Computed values

crystal  symmetry  case  lab value  theory  remark  result
Ti2Pt2Se7Te  No. 6  Mo_Pt defect (next to 5 Se and 1 Te), site fraction 1/4  -  r2SCAN  -  near-Fermi-level density of states (DOS, window half-width ≈ 0.4 eV) 0.429 states/eV per atom
SrCaNiSi3 (strontium calcium nickel silicide)  No. 189  -  -  SOGGA  doubtful: it includes the strain energy of another functional's geometry  ΔE_mix vs. P-62m Ca2NiSi3 and P-62m Sr2NiSi3 -17.81 meV atom⁻¹
Ba2Pd6GaAs  R-3m  -  -  PET-MAD-S 1.6 (machine-learned potential)  -  mean atomic volume 21.9 Å³/atom
BiF3  Pnma  (100) surface, 9.8 Å film  -  HSE06  -  mean nearest-neighbour distance 2.137 Å; z_max − z_min of the slab's atomic positions 9.050 Å; separation of the closest pair of atoms 2.041 Å
CdI2 (cadmium iodide)  No. 164  Te_I defect (site 2 of 5), site fraction 1/30  CdI2 (P63mc): band gap = 3.2 eV (an indirect gap, at an unstated temperature, by optical absorption, on a single crystal)  HSE06+D3(BJ)  -  calculated largest spacing between adjacent energy levels near the Fermi level 1.692 eV; calculated HOMO-LUMO gap 0.869 eV; net spin magnetic moment per cell 1 μB; largest single-site spin moment (m_max) 0.506 μB
Rh3Zn  R-3m  Au substituting for Zn (site 2 of 2), 1 in 9  -  r2SCAN  -  near-Fermi-level density of states (DOS, window half-width ≈ 0.4 eV) 1.131 states/eV per atom
(001)-oriented Sc3GeTe2 surface  No. 70  film thickness 12.0 Å  -  PBEsol  -  work function 3.80 eV
Ta-Nb-Ru compound TaNbRu6  No. 139  Pb_Ta defect, site fraction 1/4  -  MACE-MPA-0 (machine-learned potential)  -  ΔE_sub 2.80 eV
Sn6GeSi5  No. 6  Sb_Si defect (site 3 of 5), site fraction 1/10  -  r2SCAN+SOC  doubtful: it includes the strain energy of another functional's geometry  ΔE_sub 0.30 eV
chalcopyrite CdSnP2  I-42d  Ca substituting for Cd, 1 in 8  undoped CdSnP2 (chalcopyrite, I-42d): band gap = 1.17 eV  HSE06  -  calculated largest spacing between adjacent energy levels near the Fermi level 1.237 eV; calculated HOMO-LUMO gap 1.237 eV
V4InAlC2  P-6m2  -  -  PET-OMAD-S (machine-learned potential)  -  mean atomic volume 12.3 Å³/atom
Au-Ga-Sn compound Au2Ga2Sn  No. 194  (0001) slab, film thickness 19.1 Å  -  HISS  doubtful  work function 4.13 eV